Benchmark for EuAgP4O12 (P21/c)

Volume
- calculated, DFT (r2SCAN): 13.06 Å³/atom
- lab: 13.16 Å³/atom (298 K, diffraction)